First-principles data

Sr2Cu4GaSn3 (P-4m2, #115), neutral Xe interstitial defect, 30-atom host supercell
functional: PBEsol
electronic density of states near the Fermi level (within about 0.4 eV): 0.356 states/eV per atom

pyrite-type MgO2, Ru atom occupying a Mg lattice site, 1/8 substitution
functional: r2SCAN
total spin magnetic moment of the cell: 2 μB
highest spin moment of any atom: 0.912 μB

La2YNi (P4mm), Fe substituting for Ni, 1 in 8
functional: r²SCAN+rVV10
electronic density of states near the Fermi level (within about 0.4 eV): 1.156 states/eV per atom

La2Sc4Ge3O2 (I4/mmm), (101) surface, 4.2 Å film
functional: HSE12s
remark: doubtful: it includes the strain energy of another functional's geometry
E_surf: 1.19 J m-2

Ca2CrN3(100) surface (P-1, #2), slab thickness = 4.7 Å
functional: HSE06
E_surf: 0.89 J m-2

Au3Cu (Pm-3m, #221), Al atom occupying a Cu lattice site, 1/8 substitution
functional: HSE06
substitution energy E_sub: -0.77 eV

YCoIr4 (Cmmm, #65)
functional: LDA
remark: doubtful: it includes the strain energy of another functional's geometry
formation energy per atom: -0.24 eV per atom

LaLuW3O12 (Cc, #9)
functional: PBEsol
average electron effective mass: 2.26 mₑ

rhombohedral As2Te3, Br atom occupying an As lattice site, 1/14 substitution
functional: PBE0
remark: doubtful
calculated max. energy gap near E_F: 0.726 eV
calculated HOMO-LUMO energy gap ΔE_HL: 0.726 eV
experiment: undoped As2Te3 (amorphous): optical gap = 0.83 eV (298 K, from (αħω)^1/2 extrapolation)

Cd2SnGeP4 (I-4, #82)
functional: HSE06
calculated smallest valence-to-conduction band gap at the same k-point: 1.432 eV

ZrTiSn (I4/mmm, #139)
functional: PBEsol+SOC
net magnetic moment μ: 0.15 μB/atom

MgMoF5 (C2/c, #15), neutral missing F atom (site 3 of 3), 28-atom supercell, referenced to the pure elements
functional: r2SCAN
remark: not the ground state
formation enthalpy: 5.84 eV

KZnP (P6_3/mmc, #194)
functional: HSE06
unit-cell edge length a: 4.091 Å
c-axis length: 10.22 Å
ρ_calc: 3.038 g/cc
nearest-neighbor distance averaged over all atoms: 2.734 Å
shortest interatomic distance: 2.362 Å
experiment: a = 4.09, c = 10.14 Å (diffraction)

RuPt (P4/mmm), neutral O interstitial, 32-atom cell
functional: PBEsol
electronic density of states near the Fermi level (within about 0.4 eV): 1.299 states/eV per atom

MnNi6Ga (P4/mmm)
functional: PBEsol+DMFT
largest screened d-shell local moment in the paramagnetic phase: 3.391 μB
highest instantaneous on-site magnetic moment of the d electrons: 3.591 μB

Li2RaSnSe4(100) surface (I-42m, #121), slab thickness = 7.1 Å
functional: PBEsol
CBM depth below vacuum: 3.90 eV

HfTa2WSi2 (Fmm2, #42), Ge atom occupying a Si lattice site, 1/12 substitution
functional: r2SCAN
electronic density of states near the Fermi level (within about 0.4 eV): 0.560 states/eV per atom

Pb6Cd2SeTe7 (Pm, #6), neutral Te-on-Pb antisite defect (site 5 of 6), 32-atom supercell, referenced to the pure elements
functional: PBEsol
formation enthalpy: 1.35 eV

Pt4S5Te3 (Pm), neutral S interstitial, 24-atom cell
functional: HSE06
electronic density of states near the Fermi level (within about 0.4 eV): 0.104 states/eV per atom

CrPd4Au4(100) surface (I4/mmm, #139), slab thickness = 8.4 Å
functional: PBEsol
remark: not the ground state
calculated bandgap: 0.00 eV

β-ZrMo2O8
functional: HSE06
calculated max. energy gap near E_F: 4.352 eV
calculated HOMO-LUMO energy gap ΔE_HL: 4.352 eV

VP4(001) surface (C2/m, #12), slab thickness = 4.9 Å
functional: MACE-MPA-0 (machine-learned potential)
E_surf: 1.45 J m-2

Ba2Pd4Sn3Bi (P-4m2, #115)
functional: BEEF-vdW
electronic density of states near the Fermi level (within about 0.4 eV): 0.528 states/eV per atom

LiNbO3-type MgTiO3 (R3c, #161), vanadium atom occupying a Ti lattice site, 1/8 substitution
functional: HSE06
remark: doubtful
calculated max. energy gap near E_F: 2.569 eV
experiment: undoped MgTiO3 (geikielite, R-3): band gap = 3.7 eV

Ti5Ta (P-62m, #189), Hf atom occupying a Ta lattice site, 1/6 substitution
functional: HSE06
electronic density of states near the Fermi level (within about 0.4 eV): 0.927 states/eV per atom

TaSn2SSe5 (Cm, #8), neutral F interstitial defect, 27-atom host supercell
functional: rVV10
electronic density of states near the Fermi level (within about 0.4 eV): 0.270 states/eV per atom

AuCuIn4(101) surface (P4/mmm, #123), slab thickness = 3.7 Å
functional: HSE06
calculated bandgap: 0.00 eV

TiSnS4 (Imma), (110) surface, 10.0 Å film
functional: revTPSS
CBM depth below vacuum: 5.31 eV

HfVS2Se2, Bi atom occupying a vanadium lattice site in a sheet, 1/6 substitution
functional: SevenNet-0 (machine-learned potential)
substitution energy E_sub: 1.49 eV

La2PtSe (P6_3/mmc, #194), neutral Pt-on-Se antisite defect, 32-atom host supercell
functional: PBEsol
electronic density of states near the Fermi level (within about 0.4 eV): 0.647 states/eV per atom

Hf3S2SeTe3 (Cm, #8), neutral Te-on-S antisite defect (site 2 of 2), 27-atom host supercell
functional: HSE06+D3(BJ)
electronic density of states near the Fermi level (within about 0.4 eV): 0.087 states/eV per atom

Ag8SF6 (R-3), O substituting for F, 1 in 12
functional: r2SCAN
substitution energy E_sub: 2.51 eV